Computed values

With r2SCAN+rVV10, we obtain for praseodymium dihydride (PrH2) (Fm-3m) a formation energy of -0.74 eV per atom. Measurements on it find a formation enthalpy of -207.9 kJ/mol.
Calculations on Cs2Hg6S7 (P42nm) with r2SCAN+rVV10, corrected for spin-orbit coupling yield a formation energy of -0.55 eV per atom.
Calculations on Li2ZnSnSe4 (Pc) with rVV10 yield a formation energy of -0.80 eV per atom.
With r2SCAN+D3, we obtain for 2H-tungsten diselenide (P63/mmc) a formation energy of -0.62 eV per atom. In experiments on WSe2 (P63/mmc), the formation enthalpy is -185.3 kJ/mol, or -0.6402 eV/atom (298 K).
Calculations on K3YF6 (P21/c) with SCAN yield a formation energy of -3.60 eV per atom.
Calculations on PrLuSe3 (Cmcm) with vdW-DF3-opt2 yield a formation energy of -1.90 eV per atom.
Calculations on WAl4 (Cm) with r2SCAN+rVV10 yield a formation energy of -0.14 eV per atom.
Calculations on magnesite (magnesium carbonate) with RPBE yield a formation energy of -1.89 eV per atom. As measured, it has a formation enthalpy of -1095.8 kJ/mol (magnesite, 298.15 K).
Calculations on cesium arsenide (Cs3As) (P63cm) with r2SCAN yield a formation energy of -0.41 eV per atom.
With rVV10, we obtain for divanadium carbide (V2C) (Pbcn) a formation energy of -0.41 eV per atom. As measured, V2C (phase not stated) has a formation enthalpy of -146 kJ/mol, or -0.504 eV/atom (298 K).
With r2SCAN+rVV10, we obtain for gallium tribromide (GaBr3) (P21/c) a formation energy of -0.91 eV per atom. Experimentally, GaBr3 (phase not stated) has a formation enthalpy of -92.4 kcal/mol (298 K).
With HSE06, we obtain for AlTi4N3 (P63/mmc) a formation energy of -1.57 eV per atom.
Calculations on CsCl-type YRh with r2SCAN+rVV10 yield a formation energy of -0.86 eV per atom. As measured, YRh (Pm-3m) has a formation enthalpy of -152.2 kJ/mol (powder, direct synthesis calorimetry at 1473 K).
With vdW-DF-cx, we obtain for cubic Cs2KMnF6 a formation energy of -2.81 eV per atom.
Calculations on BGSe (BaGa4Se7) (Pc) with r2SCAN+D3 yield a formation energy of -1.04 eV per atom.
With HSEsol, we obtain for UAs2 (P4/nmm) a formation energy of -1.02 eV per atom. As measured, UAs2 (P4/nmm) has a formation enthalpy of -252 kJ/mol (298 K).